According to HISS, ZnCu<sub>2</sub>SiSe<sub>2</sub>Te<sub>2</sub> (space group Fmm2) (uniaxially strained by +2% along [001], zero transverse strain) has a calculated smallest direct gap of 1.371 eV, a total energy per atom referenced to zero strain of 2.512 meV atom⁻¹ and a uniaxial normal stress (compression negative) of 1.665 GPa.
At the PBEsol level, ZnHgCdSe<sub>3</sub> (space group Imm2) shows a bulk elastic modulus of 56 GPa.
In experiments on NiGe (Pnma), the volume is 13.40 Å³/atom (diffraction). According to r2SCAN, NiGe (space group P4/nmm) has an average volume per atom of 13 A^3/atom.
According to HSE12, Sn<sub>2</sub>Si<sub>2</sub>CGe<sub>3</sub> (space group Amm2) (under 8 GPa pressure) has a calculated E<sub>g</sub> of 0.0 eV.
At the LDA+U level, PbP<sub>2</sub>O<sub>6</sub> (space group C2/m) shows a directional harmonic mean hole mass ⟨1/m<sub>h</sub>*⟩⁻¹ of 1.756 m₀.
According to DD-RSH-CAM, ordered Mg<sub>0.25</sub>Cd<sub>0.75</sub>Se (space group R3m) has a calculated E<sub>g</sub> of 2.5 eV.
According to PBEsol, CdCaAsH (space group P6<sub>3</sub>mc) (+1.5% uniaxial deformation along [11-20]) (remark: doubtful) has a mean electronic dielectric constant ε<sub>∞</sub> of 9.722 and an isotropically averaged refractive index n(λ → ∞) of 3.118.
At the PBEsol level, ZnNaAs (space group P6<sub>3</sub>/mmc) (remark: doubtful: two programs disagree under PBEsol) shows a κ<sub>l</sub>,avg (300 K) of 2.191 W/(m·K), a lattice thermal conductivity perpendicular to the c axis at 300 K of 2.955 W/(m·K), a κ<sub>L</sub> along the c axis at 300 K of 0.663 W/(m·K) and a κ<sub>l</sub>,avg (300 K, no isotope scattering) of 2.209 W/(m·K).
According to OFR2, PdLaGe<sub>2</sub>Si (space group I4mm) (+2% biaxial (100) strain at constant perpendicular cell length) has a DOS near E<sub>F</sub> (about ±0.2 eV) of 0.258 states/eV per atom and a half-trace of the in-plane stress tensor (compression negative) of 4.026 GPa.
At the LDA level, Al<sub>5</sub>TiRh<sub>4</sub> (space group P4/mmm) (remark: doubtful: it includes the strain energy of another functional's geometry) shows an E<sub>form</sub> of -1.0 eV atom⁻¹.
According to r2SCAN, ordered TiGa<sub>0.5</sub>Al<sub>0.5</sub> (space group Fm-3m) has a crystallographic density D<sub>x</sub> of 5.072 g cm⁻³, an avg. NN distance r<sub>NN</sub> of 2.735 Å, a unit-cell parameter a of 6.317 Å and a mean distance between the titanium site and the 8 closest atoms of 2.735 Å.
At the HSE06 level, MgCaBaTe<sub>3</sub> (space group Cmcm) (-1.5% equibiaxial strain in (100)) shows a calculated E<sub>g</sub> of 2.2 eV.
At the PBEsol level, RhKSe<sub>2</sub> (space group R3m) (-1.5% equibiaxial strain in (0001)) shows an average volume per atom of 22 A^3/atom.
At the optB88-vdW level, FeScO<sub>3</sub> (space group Amm2) (remark: not the ground state) shows a net magnetic moment μ of 0.8 Bohr magnetons per atom.
At the HSE06 level, NaIn3As2Te2 (space group P-4m2) shows a calculated E<sub>g</sub> of 0.9 eV.
At the rMS-RPBEl level, BiCd<sub>6</sub>Ba<sub>2</sub>Sb (space group Amm2) shows a DOS near E<sub>F</sub> (about ±0.2 eV) of 0.224 states/eV per atom.